Simulation summary

With PBE0, we obtain for ordered AlTe0.25Se0.5S0.25 [P3m1] a calculated band gap of 2.02 eV.

Calculations on ScGaO3 [R3c] with DFT (PBE) yield a directionally averaged hole effective mass (harmonic mean) of 2.026 m_0.

Calculations on AlB2N3 [Cmc21] with DFT (r2SCAN) (remark: doubtful) yield a directionally averaged hole effective mass (harmonic mean) of 1.020 m_0.

With DFT (PBE), we obtain for ordered Ge2.5Si0.5C [R3m] (+2% equibiaxial strain in (0001)) a volume of 18.1 Å³ per atom.

With HSE06@PBE, we obtain for InGaP2 [P3m1] (+3% uniaxial strain along [11-20], other dimensions held) a calculated band gap of 1.21 eV. In experiments on InGaP2 (phase not stated), the band gap is 1.83 eV (p-type).

Calculations on ScRh6C2Se2 [Pm] (+3% equibiaxial strain in (010)) with DFT (PBE) yield an electronic density of states near the Fermi level (within about 0.4 eV) of 0.611 states/eV per atom.

With DFT (r2SCAN), we obtain for YNbO4 [P-4m2] a calculated Eg^dir of 2.492 eV. Experiment gives YNbO4 (C2/c) an optical gap of 4.4 eV (at an unstated temperature, from Tauc plots of transmittance, on a single crystal).

With DFT (PBE), we obtain for VO [R-3m] (+1% uniaxial strain along [0001]) a volume of 9.7 Å³ per atom. Measurements on unstrained VO (Fm-3m) find a volume of 8.57 Å³/atom (diffraction).

Calculations on ThRh2 [P63/mmc] (at 6 GPa) with DFT (r2SCAN) yield a min. optical phonon freq. at Γ (imag. as negative) of 65.62 cm⁻¹.

With HSE06@PBE, we obtain for ordered In0.5Ga0.5S0.125Se0.875 [P3m1] a calculated band gap of 1.19 eV.

Calculations on ordered NiGe0.25Si0.75 [R3] (-1% equibiaxial strain in (0001)) with DFT (PBEsol) yield an electronic density of states near the Fermi level (within about 0.2 eV) of 0.343 states/eV per atom, a ΔE vs. the undeformed cell of 1.987 meV per atom and an average in-plane stress (tensile positive) of -2.736 GPa.

Calculations on Li2AgAl [F-43m] with rev-vdW-DF2 yield an E_form of -0.25 eV atom⁻¹.

With revPBE, we obtain for hcp Li [P63/mmc] a volume of 20.7 Å³ per atom. When it is measured, the volume is 21.34 Å³/atom (78 K, diffraction).

With GFN1-xTB (tight binding), we obtain for γ-CuBr (-1% equibiaxial strain in (111)) a min. optical phonon freq. at Γ (imag. as negative) of 170.8 cm⁻¹.

Calculations on PbSnSSe [Pmm2] ((001) in-plane biaxial strain of -2.25%, no out-of-plane cell relaxation) with DFT (PBE) yield a min. optical phonon freq. at Γ (imag. as negative) of 44.75 cm⁻¹.

With WC, we obtain for Li2VNbO6 [R-3] a calculated band gap of 1.30 eV.

With r2SCAN+rVV10, we obtain for moncheite (PtTe2) (remark: doubtful: it includes the strain energy of another functional's geometry) an E_form of -0.43 eV atom⁻¹. Measurements on it find a formation enthalpy of -0.28 eV/atom (powder, 298.15 K, calorimetry).

Calculations on rock-salt HgS (external pressure of 2 GPa) with DFT (PBE) yield a volume of 21.1 Å³ per atom. In experiments on HgS (F-43m) at ambient pressure, the volume is 25.05 Å³/atom (diffraction).

Calculations on SbAlO3 [R3m] with DFT (PBEsol) yield a volume of 11.2 Å³ per atom.

With optB88-vdW, we obtain for ordered GaTe0.125Se0.875 [P3m1] a me* of 0.09 m_0.

With PET-OMat-S (machine-learned potential), we obtain for TiAgAl2 [R3m] a volume of 16.8 Å³ per atom.

With GW (G0W0@PBE), we obtain for Zr2PtNiSn2 [R3m] (+3% uniaxial strain along [1-100]) a calculated band gap of 0.86 eV.

Calculations on ScH2F [P4/mmm] (with the lattice vectors of InH2F) with PET-MAD-S 1.6 (machine-learned potential) yield a bulk modulus B of 55 GPa.

With DFT (r2SCAN), we obtain for fluorite-type NiSi2 (external pressure of 3 GPa) (remark: without LO-TO splitting) a maximum zone-center phonon frequency (no LO-TO splitting) of 345 cm⁻¹.

With DFT (PBEsol), we obtain for Au2S [Pn-3m] a calculated Eg^dir of 2.007 eV.

With r2SCAN+rVV10, we obtain for GeSn2ZnO4 [Imm2] (external pressure of 3 GPa) a unit cell dimension a of 5.227 Å, a b-axis length of 5.228 Å, a c of 8.670 Å, a mass density of 6.160 g cm⁻³, an average nearest-neighbour interatomic distance of 2.045 Å and an average nearest-neighbor distance at the 4-coordinate Ge site of 2.035 Å.

With MS2, we obtain for PbTiBr6 [R3] a directionally averaged hole effective mass (harmonic mean) of 1.396 m_0.

Calculations on V2O5 [I4/mmm] (with the lattice vectors of Ta2O5) with DFT (r2SCAN) yield an electronic density of states near the Fermi level (within about 0.2 eV) of 0.271 states/eV per atom and a maximum local spin moment of 0.577 μ_B.

Calculations on BaSrPd4Sb4 [C2/m] with DFT (PBE) yield an E_form of -0.77 eV atom⁻¹.

Calculations on Ba2FeVO6 [Pmm2] (-2.4% [100] uniaxial strain) with DFT (PBEsol) yield a longest V bond length in the first coordination shell of 1.907 Å and a mean transverse strain ε_trans of 1.067 %.

With DFT (LDA), we obtain for CuFeI4 [Cm] (-4.5% equibiaxial strain in (001)) a magnetic moment of 0.65 μB/atom.

Calculations on cubic SrSnO3 [Pm-3m] with PET-OMat-S (machine-learned potential) (remark: without LO-TO splitting) yield a maximum zone-center phonon frequency (no LO-TO splitting) of 654 cm⁻¹.